First-principles data

We ran GGA-PBEsol on Zn replacing Ga (Zn_Ga) (site 2 of 2) in Ga₃AlN₂P₂ in Cmm2, orthorhombic (doped with 16.7% zinc) (remark: doubtful) and found that its net spin moment of the cell is 0.293 μB and its largest spin moment on one atom is 0.060 μB.
We ran HSE06@PBE on a two-dimensional crystal of Al₃BN₄ and found that its electron affinity is 2.10 eV.
We ran SevenNet-0+D3(BJ) (machine-learned potential) on a neutral vacant Zn site (Va_Zn) (site 1 of 3) in CdZn₃O₄ in P3m1, trigonal (32-atom cell, μi = μi(pure element)) and found that its formation energy is 5.75 eV.
We ran r²SCAN on the (110) surface of AgCuNiSn in F-43m (4.4 Å film) and found that its work function is 4.21 eV.
When the (110) surface of zinc-blende GaAs in F-43m (10.2 Å film) is calculated with Tersoff (force field), the surface energy is 0.92 J/m2. When the (110) surface of GaAs (F-43m) is measured, the surface energy is 0.76 J/m² (single crystal, (110) face, double cantilever beam).
When a neutral C-on-Si antisite defect (C_Si) (site 2 of 4) in MoSi₄C₅ in P3m1, trigonal (40-atom cell, μi = μi(pure element)) is calculated with GGA-PBE, the formation energy is 3.90 eV.
We ran r²SCAN on WMoO₆ in Pmn2₁, orthorhombic and found that its calculated band gap is 1.65 eV.
We ran GGA-PBEsol on RuPb2 in P42/mnm and found that its volume is 25.5 Å³/atom.
We ran PBE0@PBE on the (11-20) surface of Al2O3 in R3m (10.6 Å film) and found that its calculated smallest direct gap is 6.054 eV. As measured, bulk Al2O3 (R-3c) has a band gap of 9.0 eV.
We ran GGA-PBEsol on TiNbSi₄(010) surface in Amm2, orthorhombic (film thickness 3.5 Å) and found that its work function is 4.71 eV.
When beta-GaAlO3 in C2/m is calculated with PBE+D4 (remark: doubtful: it includes the strain energy of another functional's geometry), the formation energy is -2.52 eV/atom.
When a two-dimensional crystal of r-BN (2-layer stack) is calculated with LDA, the calculated band gap is 4.38 eV. As measured, BN (R3m) has an optical gap of 6.15 eV (film, 1 layer, 4 K, deep-UV reflectance contrast).
When Na₂CuInP₂ in P4̄m2, tetragonal is calculated with PET-OMat-S (machine-learned potential), the volume is 20.2 Å³/atom.
We ran r2SCAN+D3(BJ) on a two-dimensional crystal of Sb₄Se₃Te₃ in Pm, monoclinic (1L) and found that its electron affinity is 4.12 eV.
We ran r²SCAN on rock-salt NbC(001) surface (film thickness 13.5 Å) and found that its surface energy is 1.47 J/m2. When NbC (Fm-3m) is measured, the mean surface energy is 2.35 J/m².
When a neutral lattice vacancy (Va_Te) in t-Te (27-atom supercell at +1% (0001) epitaxial strain) is calculated with PBEsol+D3(BJ), the largest spin moment on one atom is 0.001 μB.